Calculated properties

With r2SCAN, we obtain for a V_C^0 center (site 4 of 6) in NbSiC2 (space group P3m1) (48-atom cell, from the pure elements) (remark: doubtful: it includes the strain energy of another functional's geometry) a formation enthalpy of 0.45 eV.
As measured, CdS (P63mc) has an ionisation energy of 7.26 eV (photoemission). Calculations on the (10-10) wurtzite cadmium sulfide surface (space group P63mc) (3.6 Å film) with PBE yield a VBM depth below vacuum of 5.79 eV.
Calculations on a sheet of TiSSe (space group P63mc) (4 layers) with r²SCAN+rVV10 yield a mean density of states in a window of roughly ±0.2 eV centred on EF of 0.196 states/eV per atom.
Calculations on the (100) Zr2CN surface (space group P4/nmm) (8.2 Å film) with PBEsol yield a work function φ of 3.04 eV.
With PBEsol, we obtain for the (001) SnSi2O6 surface (space group C2/c) (5.1 Å film) a CBM depth below vacuum of 5.15 eV.
With optB88-vdW, we obtain for a Te_S center in Ta4SeS (space group P4mm) (1 in 4) a mean density of states in a window of roughly ±0.4 eV centred on EF of 0.538 states/eV per atom.
With PBE+D3(BJ), we obtain for a sheet of CuSiO3 (copper metasilicate) (space group Pmma) (2 layers) (remark: not the ground state) an average nearest-neighbor distance of 1.701 Å, a thickness between the outermost atoms of 10.71 Å and an average interlayer spacing of 4.955 Å.
With r2SCAN, we obtain for the (110) antifluorite lithium selenide surface (17.0 Å film) a VBM depth below vacuum of 5.48 eV.
Calculations on Al4GaP4As (space group R3m) with r2SCAN yield a directionally averaged hole effective mass (harmonic mean) of 0.346 mₑ.
Calculations on Ga substituting for Cd (site 2 of 3) in Mg2Cd3Te5 (space group Cm) (1 in 9) with PBEsol (remark: doubtful) yield a total spin moment per cell of 0.267 μB and a largest atomic spin magnetic moment of 0.051 μB.
With PBEsol, we obtain for a neutral Sn vacancy (site 1 of 4) in SnSi2 (space group P3m1) (36-atom cell) a mean density of states in a window of roughly ±0.4 eV centred on EF of 0.225 states/eV per atom.
Calculations on a Ga_Si center (site 2 of 5) in Si5C4Ge (space group Cm) (1 in 15) with SevenNet-0 (machine-learned potential) yield a substitutional energy of 0.68 eV.
Calculations on the (11-20) surface of CoFe (space group P-6m2) (7.3 Å film) with PBEsol yield a work function φ of 4.18 eV.
Calculations on the (010) surface of MgV2O6 (space group C2/m) (6.9 Å film) with PBE yield a CBM depth below vacuum of 4.68 eV.
Calculations on a sheet of BiTeCl (bismuth tellurochloride) (space group P63mc) (4 layers) with PBE+D3(BJ) yield a cleavage energy of 0.42 J/m^2.
With PBE+D4, we obtain for a sheet of AlBiS3 (space group P3m1) (1 layer) a cleavage energy of 0.33 J/m^2.
Calculations on the (010) surface of In2AlP3 (space group Cc) (7.0 Å film) with r²SCAN+D3(BJ) yield a calculated direct band gap of 1.882 eV.
Calculations on an Y_Zr center in tetragonal zirconia (1 in 8) with r2SCAN yield a unit cell dimension a of 3.644 Å, a unit cell dimension c of 5.213 Å, an average distance from the dopant site to its 4 nearest neighbors of 2.279 Å and a relative change in volume per atom of 2.031 %.
Calculations on Nb2TaGe6 (space group C222) with PBEsol yield an avg. distance from Nb to its 10 NNs of 2.778 Å.
Calculations on a sheet of As2Se3 (space group C2/m) (2 layers) with PBEsol+D3 yield a CBM depth below vacuum of 4.36 eV.
With PBE, we obtain for the (11-20) AlZnScO4 surface (space group R3m) (8.0 Å film) a calculated band gap Eg of 3.36 eV.
Calculations on a P_Te center (6-fold site) in rhombohedral antimony telluride (space group R-3m) (1 in 21) with PBE+D3(BJ) yield a substitutional energy of 0.88 eV.
When OsP2 (Pnnm) is measured, the volume is 14.45 Å³/atom (120 K, diffraction). Calculations on marcasite-type OsP2 (space group Pnnm) with PBEsol yield an atomic volume of 14.6 Å^3/atom.
Calculations on a sheet of MoWTe4 (space group Pmn21) (2 layers) with PBE+D3(BJ) yield a mean density of states in a window of roughly ±0.2 eV centred on EF of 0.240 states/eV per atom.